CrZnTe2 in R-3m, (11-20) surface, 5.9 Å film; DFT-LDA (remark: not the ground state); magnetic moment per atom: 0.92 μB/atom
NiCr2Te4 in C2/m, monoclinic, (001) facet, slab thickness = 11.9 Å; DFT (PBE); magnetic moment per atom: 0.84 μB/atom
marcasite iron ditelluride in Pnnm, orthorhombic, (001) facet, slab thickness = 7.7 Å; optB88-vdW; magnetic moment per atom: 0.33 μB/atom
VO2 in Pnma, (001) surface, 16.8 Å film; DFT (PBEsol); magnetic moment per atom: 0.33 μB/atom
IrCo2Ni in Pmmm, orthorhombic, (110) facet, slab thickness = 8.4 Å; revPBE (remark: not the ground state); magnetic moment per atom: 1.18 μB/atom
C40 VSi2 in P6422, (0001) surface, 8.4 Å film; DFT (PBEsol); magnetic moment per atom: 0.22 μB/atom
HfVSe4 in C2/m, monoclinic; DFT (PBE); magnetic moment per atom: 0.19 μB/atom
L12 Fe3Ni; r2SCAN meta-GGA; magnetic moment per atom: 2.18 μB/atom
L12 Ni3Pd in Pm-3m, cubic; DFT (PBEsol); magnetic moment per atom: 0.60 μB/atom [experiment: Ni0.75Pd0.25 (alloy, Fm-3m): saturation moment per atom = 0.59 μB]
MnBi2S4 in R-3m, rhombohedral, 2D sheet, 2 layers thick; DFT-LDA; magnetic moment per atom: 0.71 μB/atom
CoNiCu in P3m1, trigonal; DFT (PBE); magnetic moment per atom: 0.72 μB/atom
manganese phosphide (MnP) in Pnma, orthorhombic, (100) facet, slab thickness = 5.1 Å; DFT-LDA; magnetic moment per atom: 1.14 μB/atom
Co3Pd in Imm2, orthorhombic, (100) facet, slab thickness = 5.1 Å; DFT-LDA; magnetic moment per atom: 1.42 μB/atom
Co4AlSiO8 in F-43m, cubic; HSE03; magnetic moment per atom: 0.93 μB/atom
O1-CoO2 in P-3m1, sheet, 1 layer; optB88-vdW; magnetic moment per atom: 0.34 μB/atom
FeNiZnSn in P4mm, tetragonal; DFT (PBE); magnetic moment per atom: 0.61 μB/atom
SrCaRu2O6 in I-42m; HSE06 hybrid DFT; magnetic moment per atom: 0.40 μB/atom
FeAg in P4/mmm, tetragonal; r2SCAN meta-GGA; magnetic moment per atom: 1.50 μB/atom
FeCoB in Fmmm, orthorhombic; PW91; magnetic moment per atom: 0.90 μB/atom
L10 NiMn in P4/mmm; DFT (PBE); magnetic moment per atom: 2.20 μB/atom
α-MoCl3 in C2/m; rev-vdW-DF2; magnetic moment per atom: 0.25 μB/atom
CoPd in Pmmn, orthorhombic, (100) facet, slab thickness = 9.2 Å; DFT (PBEsol); magnetic moment per atom: 1.10 μB/atom
Fe2RhCo in P4/mmm, tetragonal, (110) facet, slab thickness = 8.2 Å; DFT (PBEsol); magnetic moment per atom: 2.14 μB/atom
FeCo2 in P-3m1, (0001) surface, 18.5 Å film; DFT (PBEsol); magnetic moment per atom: 1.99 μB/atom
MnCoB2 in Pmn21, orthorhombic; DFT (PBEsol); magnetic moment per atom: 0.47 μB/atom [experiment: Co0.5Mn0.5B (alloy, Pnma): saturation moment per atom = 0.4245 μB (VSM)]
CaCo2As2 in I4/mmm, tetragonal, (101) facet, slab thickness = 3.7 Å; r2SCAN meta-GGA; magnetic moment per atom: 0.44 μB/atom
CoPtNi in I4mm, tetragonal, (110) facet, slab thickness = 3.7 Å; r2SCAN meta-GGA; magnetic moment per atom: 1.10 μB/atom
Mn6ZnGaN2 in Fm-3m, cubic; DFT (PBEsol); magnetic moment per atom: 0.71 μB/atom
NiAs-type chromium monotelluride in P63/mmc, hexagonal, (11-20) facet, slab thickness = 8.2 Å; DFT (PBEsol); magnetic moment per atom: 2.00 μB/atom
Fe3Co2Ni in P-3m1, (11-20) surface, 4.0 Å film; r2SCAN+rVV10; magnetic moment per atom: 2.25 μB/atom
silver (Ag), (0001) slab, ≈14 Å thick, Ag → Ni substitution at the outermost Ag sites; PW91 (remark: doubtful); magnetic moment per atom: 0.21 μB/atom
wolframite nickel tungstate, (001) facet, slab thickness = 7.4 Å; r2SCAN meta-GGA; magnetic moment per atom: 0.33 μB/atom